Compound; Space group; System; lab value; Theory; Remark; Result
monoclinic Ni5O8 (nickel oxide); C2/m; (100) surface, 9.0 Å thick film; -; r2SCAN; not the ground state; calculated band gap 0.50 eV
tetragonal BaVNiAs2 (barium vanadium nickel arsenide); I-4m2; -; -; r2SCAN; -; enthalpy of formation -0.89 eV per atom
rhombohedral Na2HfI6 (sodium hafnium iodide); R-3; two-dimensional structure, thickness 1 layer; -; r2SCAN+D3(BJ); -; enthalpy of formation -1.44 eV per atom
orthorhombic Ti3WMo2B4 (titanium tungsten molybdenum boride); Amm2; -; -; AM05; -; density of states N(E) averaged over approximately E_F ± 0.4 eV 0.380 states/eV per atom
tetragonal intermetallic Ti4MoCo3; P4/mmm; Zr_Ti (next to 4 Co, 4 Mo and 6 Ti), sublattice concentration 1/16; -; PBEsol; -; density of states N(E) averaged over approximately E_F ± 0.4 eV 1.006 states/eV per atom
ZrNbW2N4; P-6m2; neutral W-on-Nb antisite, 32-atom cell; -; rev-vdW-DF2; -; density of states N(E) averaged over approximately E_F ± 0.4 eV 0.325 states/eV per atom
Ga2AlBN4; P-42m; neutral Ga vacancy, 32-atom cell; -; HSE12s; doubtful; calculated energy gap between occupied and unoccupied states 1.046 eV
tetragonal intermetallic TiRh4Al5; P4/mmm; -; -; r2SCAN; -; density of states N(E) averaged over approximately E_F ± 0.2 eV 0.317 states/eV per atom
tetragonal FrLiMgTe2 (francium lithium magnesium telluride); I-4m2; (100) surface, 11.5 Å thick film; -; BEEF-vdW; doubtful: the cells may differ in a second way, such as a distortion that only some of them made, so their differences needn't come from the stated change; EA 3.29 eV
monoclinic ordered Sn0.3125Ge0.5625Si0.125; Cm; neutral Sn_Ge (site 7 of 9), supercell size: 48 atoms, reference: pure elements; -; r2SCAN; -; ΔE_f -0.01 eV
Heusler TiCo2Al; Fm-3m; -; ordered moment = 0.35 μB (for Co); PBEsol+SOC; -; "density of states N(E) averaged over approximately E_F ± 0.4 eV 0.586 states/eV per atom; maximum spin magnetic moment on a single atom 0.572 μB; largest single-atom μ_orb (magnitude) 0.014 μB"
tetragonal Ca2AsH; P4/nmm; (100) surface, 8.7 Å thick film; -; r2SCAN+D3(BJ); -; VBM depth below vacuum 3.05 eV
orthorhombic ordered Cd0.25Zn0.75S0.75Se0.25; Pma2; Cu_Cd, sublattice concentration 1/4; -; PBEsol; -; substitution energy E_sub 1.21 eV
tetragonal intermetallic Sr2Ir3CuGa4; P-4m2; neutral H_i, 30 atoms/cell; -; r2SCAN; -; maximum atomic displacement in the host lattice 0.125 Å
HfTiSSe3; C2/m; sheet, 2 layers; -; rev-vdW-DF2; -; work function φ 5.65 eV
CuSbSe; Pnma; (010) surface, 8.2 Å film; -; r2SCAN; -; γ_surf 0.40 J/m^2
monoclinic ordered In0.25Ga0.75Te0.25Se0.75; Cm; two-dimensional structure, 2-layer; -; HISS; -; "calculated E_g^dir 2.017 eV; hole effective mass (harmonic mean over directions) 0.244 m₀"
orthorhombic PbO2 (lead oxide); Pnnm; (001) surface, 8.5 Å thick film; bulk PbO2 (β, P42/mnm): optical gap = 1.7 eV; HSE06; -; calculated band gap 1.01 eV
Ge9C; Cm; neutral H interstitial, 30-atom cell, Ge-rich; -; PBEsol; -; ΔE_f -0.83 eV
tetragonal intermetallic Fe2Pt; I41/amd; (001) surface, 22.6 Å thick film; -; r2SCAN; -; work function φ 4.61 eV
tetragonal Nb3B2 (niobium boride); P4/mbm; Au_Nb (6-fold site), sublattice concentration 1/18; -; WC; doubtful: it includes the strain energy of another functional's geometry; substitution energy E_sub 3.86 eV
trigonal ordered Sc0.5In0.125Ga0.375N; P3m1; neutral Va_N (site 8 of 8), supercell size: 48 atoms, reference: pure elements; -; PET-OMat-S (machine-learned potential); -; ΔE_f 2.71 eV
orthorhombic Ag2SnSe3 (silver tin selenide); Fdd2; (010) surface, 6.4 Å thick film; bulk Ag2SnSe3 (phase not stated): band gap = 0.81 eV (293 K, photoelectric measurements); HSE06; -; calculated band gap 0.74 eV
rhombohedral Cd6ZnS4Se3; R3m; Sb_S (site 3 of 4), sublattice concentration 1/12; -; r2SCAN; -; substitution energy E_sub 2.80 eV
alpha-UO3; P-3m1; (10-10) surface, 16.3 Å thick film; -; r2SCAN; -; EA 5.74 eV
trigonal HfTi2Te6 (hafnium titanium telluride); P-31m; -; -; r2SCAN+SOC; doubtful: it includes the strain energy of another functional's geometry; enthalpy of formation -0.87 eV per atom
AuAlS2; P2/c; (010) surface, 10.6 Å film; -; mTASK; -; EA 2.95 eV
CuAu-type NbIr; -; Sc_Nb, sublattice concentration 1/16; -; r2SCAN; -; substitution energy E_sub -0.37 eV
orthorhombic Ta2NbAsP2; Amm2; (010) surface, 10.0 Å thick film; -; PET-MAD-S 1.6 (machine-learned potential); -; γ_surf 2.57 J/m^2
rhombohedral Na4CdAs2 (sodium cadmium arsenide); R-3m; (11-20) surface, 10.2 Å thick film; -; HISS; -; calculated E_g^dir 1.305 eV
triclinic Al5GaP5As; P1; -; -; PBEsol; -; m_e* 0.31 m₀
Ca5As4P4; C2/m; (010) surface, 6.0 Å film; -; HISS; -; EA 1.87 eV